Computed values

[PET-MAD-S 1.6 (machine-learned potential)] Ba3 S6 W1 (space group #225): volume = 28.9 Å³ per atom
[LAK] rock-salt YP (space group Fm-3m): volume = 23.5 Å³ per atom [measured: volume 22.69 Å³/atom (diffraction)]
[rev-vdW-DF2] Ge1 O8 Pb7 (space group #8): volume = 18.6 Å³ per atom
[optB88-vdW] Cu1 Ir2 (space group #225), under an applied pressure of 20 GPa: volume = 14.4 Å³ per atom
[PET-OMat-S+D3(BJ) (machine-learned potential)] Hf1 O8 Ti3 (space group #42), under an applied pressure of 3 GPa: volume = 25.7 Å³ per atom
[PET-MAD-S 1.6 (machine-learned potential)] Ir1 Te2 (space group #12), under biaxial strain of +1% in the (001) plane: volume = 24.6 Å³ per atom [measured: unstrained Ir1 Te2 (C2): volume 23.77 Å³/atom (100 K, diffraction)]
[DFT (PBE)] FePtPdNi (space group Pmmm), at 16 GPa: volume = 12.7 Å³ per atom
[rigid-ion Morse (force field)] BaSrZr2O6 (space group P4/mmm), at 6 GPa: volume = 14.1 Å³ per atom
[PET-OMat-S (machine-learned potential)] Br3 Cl3 Ge2 Tl2 (space group #115), under an applied pressure of 1 GPa: volume = 30.6 Å³ per atom
[MACE-MPA-0 (machine-learned potential)] Sr2HfTiO6 (space group Amm2): volume = 13.4 Å³ per atom
[DFT (PBE)] Co2 Hf1 Si2 (space group #139), under an applied pressure of 16 GPa: volume = 12.5 Å³ per atom
[PBE+U] Cs1 O10 Sr2 V3 (space group #123): volume = 13.7 Å³ per atom
[revTPSS] α-Al, under an applied pressure of 12 GPa: volume = 14.4 Å³ per atom [measured: Al (Fm-3m) at ambient pressure: volume 16.41 Å³/atom (diffraction)]
[DFT (PBE)] Au1 Pd1 Sb4 Sn4 (space group #21), -1.2% uniaxial deformation along [010]: volume = 26.5 Å³ per atom
[SevenNet-0 (machine-learned potential)] NiCuSn (space group P3m1): volume = 17.0 Å³ per atom
[EAM (force field)] B2 TiCo (space group #221): volume = 14.2 Å³ per atom
[WC] Li2 Rb2 Se3 Te1 (space group #156), under an applied pressure of 0.5 GPa: volume = 30.0 Å³ per atom
[DFT (PBEsol)] HfNb5CN5 (space group P3m1), at 12 GPa: volume = 10.4 Å³ per atom
[DFT (PBE)] Fe2 Mn1 Ni7 Pt2 (space group #47): volume = 12.1 Å³ per atom
[MACE-MPA-0+D3(BJ) (machine-learned potential)] Mo1 S1 Se1 Te2 W1 (space group #31), under biaxial strain of +2.4% in the (010) plane: volume = 22.6 Å³ per atom
[PET-OMAD-S (machine-learned potential)] Ir1 Ni5 Pd2 Si8 (space group #6), +0.75% uniaxial deformation along [100]: volume = 12.9 Å³ per atom
[DFT-LDA] NbRuIrCo (space group Pmmm): volume = 13.2 Å³ per atom
[DFT-LDA] Ac2 Sn1 Zn1 (space group #225): volume = 30.0 Å³ per atom
[DFT (PBEsol)] Al2 Ga1 In1 Sb4 (space group #8), -1% uniaxial deformation along [001]: volume = 30.0 Å³ per atom
[PBE+U] O8 Sb3 V2 (space group #15): volume = 14.1 Å³ per atom
[DFT (PBEsol)] rutile-type IrO2, -2% uniaxial deformation along [001]: volume = 10.5 Å³ per atom [measured: unstrained IrO2 (P42/mnm): volume 10.68 Å³/atom (diffraction)]
[WC] B1 Cd3 N3 (space group #123), +1% uniaxial deformation along [100]: volume = 13.4 Å³ per atom
[rigid-ion Morse (force field)] O3 Sr1 Ti1 (space group #38), under an applied pressure of 3 GPa: volume = 11.9 Å³ per atom [measured: O3 Sr1 Ti1 (Pm-3m) at ambient pressure: volume 11.91 Å³/atom (diffraction)]
[r2SCAN meta-GGA] C2 Si1 V1 (space group #156): volume = 10.9 Å³ per atom
[DFT-LDA] Cu3 Sn1 (space group #59), under an applied pressure of 3 GPa: volume = 13.2 Å³ per atom [measured: Cu3 Sn1 (Pmmn) at ambient pressure: volume 14.05 Å³/atom (diffraction)]
[DFT (PBEsol)] Ge1 Ni2 Si1 (space group #26), under biaxial strain of -2.4% in the (001) plane: volume = 12.3 Å³ per atom
[DFT (PBE)] Ge2SSe (space group R-3m): volume = 21.4 Å³ per atom